Simulation summary

LuRu (space group Pm-3m) / PBEsol / volume 17.7 Å^3/atom [experiment: volume = 18.45 Å³/atom (diffraction)]
rhombohedral AtBa2CsO6 (space group R-3) / HSE06 / volume 19.9 Å^3/atom